First-principles data

When a sheet of hexagonal MoSTe (#186) (1 layer) is calculated with HSE06@PBE (remark: doubtful), the ionization energy is 4.64 eV.

We ran PBEsol on a neutral O interstitial in HfZrSi2O8 (I-4m2) (36-atom cell) and found that its computed widest gap near the Fermi level is 3.794 eV and its computed gap between filled and empty levels is 3.794 eV.

When a Pb dopant on a Tl site (Pb(Tl)) (site 2 of 3) in tetragonal Tl₆Sb₅Bi (#115) (1 in 12) is calculated with r2SCAN (remark: doubtful: it includes the strain energy of another functional's geometry), the substitution energy is 0.11 eV.

We ran PET-OMAD-S+D3(BJ) (machine-learned potential) on monoclinic ZrPtS₂Se₂ (#6) and found that its shear modulus (Hill average) is 28.18 GPa, its Young's modulus (Hill average) is 71.76 GPa and its Poisson's ratio (Hill average) is 0.273.

We ran WC on Co4Ag3Pd (R-3m) and found that its density of states within about 0.4 eV of the Fermi level is 1.175 states/eV per atom, its spin polarisation near the Fermi level is -75.23 % and its largest spin moment on one atom is 1.794 μB.

When orthorhombic IrNiSi₂ (#31) is calculated with PBE, the formation energy is -0.62 eV per atom.

We ran PBE on monoclinic HfZrGeSi₃N₈ (#6) (remark: doubtful: it includes the strain energy of another functional's geometry) and found that its formation energy is -0.84 eV per atom.

We ran r2SCAN on the (110) surface of IrCoAl2 (Fm-3m) (4.1 Å film) and found that its surface energy is 2.41 J/m².

When a neutral C interstitial (Cᵢ) in monoclinic Al₂Cu (#12) (36-atom cell) is calculated with r2SCAN, the density of states within about 0.4 eV of the Fermi level is 0.323 states/eV per atom.

When a (0001) film of cobalt (about 12 Å thick, with Ru for the outermost Co) is calculated with PW91, the magnetic moment is 0.88 μB per atom.

When a P dopant on a S site (P(S)) (site 3 of 5) in trigonal CdHg₅S₅Se (#156) (1 in 15) is calculated with PBEsol, the substitution energy is 1.27 eV.

When a neutral Mo vacancy (site 2 of 2) in MoN (P63/mmc) (32-atom cell) is calculated with PBE, the density of states within about 0.4 eV of the Fermi level is 0.403 states/eV per atom.

When the (010) surface of monoclinic TiIrSi₂ (#11) (6.0 Å film) is calculated with PBEsol, the density of states within about 0.2 eV of the Fermi level is 0.702 states/eV per atom.

When orthorhombic MoW₂VS₈ (#25) is calculated with r2SCAN+D3(BJ), the volume is 17.7 Å³ per atom.

When Mn substituting for Ni in 1T-NiTe2 (P-3m1) (1 in 9) is calculated with PBEsol, the lattice constant a is 3.852 Å, the lattice constant c is 5.177 Å and the change in volume per atom is 1.290 %.

When a Ti dopant on a Ta site (Ti(Ta)) in trigonal TaCrAlC (#164) (12.5% Ti) is calculated with r2SCAN (remark: doubtful: the average over energy may be far from the value at the Fermi level itself, and can even change the other way), the density of states within about 0.4 eV of the Fermi level is 0.477 states/eV per atom.

We ran PBEsol on the (010) surface of orthorhombic Zr₂NiZnGe₂ (#71) (3.8 Å film) and found that its surface energy is 2.03 J/m².

When the (11-20) surface of CuPt-ordered In2PAs (R3m) (4.2 Å film) is calculated with HSE06@PBE, the electron affinity is 3.34 eV.

We ran LDA on monoclinic GeSi₂N₄ (#6) and found that its volume is 10.9 Å³ per atom.

We ran LDA on the (100) surface of tetragonal WGeSi (#107) (9.9 Å film) and found that its density of states within about 0.2 eV of the Fermi level is 0.558 states/eV per atom.

When the (010) surface of orthorhombic WMoSi₄ (#65) (3.9 Å film) is calculated with RPBE, the density of states within about 0.2 eV of the Fermi level is 1.101 states/eV per atom.

We ran r2SCAN on the (11-20) surface of rhombohedral RbYS₂ (#166) (8.2 Å film) and found that its computed band gap is 2.89 eV. As measured, RbYS2 (R-3m) has a band gap of 4.04 eV (doped, band edge in photoluminescence excitation).

When rhombohedral Li₂AuAlAs₂ (#160) is calculated with WC, the density of states within about 0.4 eV of the Fermi level is 0.110 states/eV per atom.

We ran optB88-vdW on the (0001) surface of trigonal Pt₂Ga₃ (#164) (5.2 Å film) and found that its density of states within about 0.2 eV of the Fermi level is 0.427 states/eV per atom.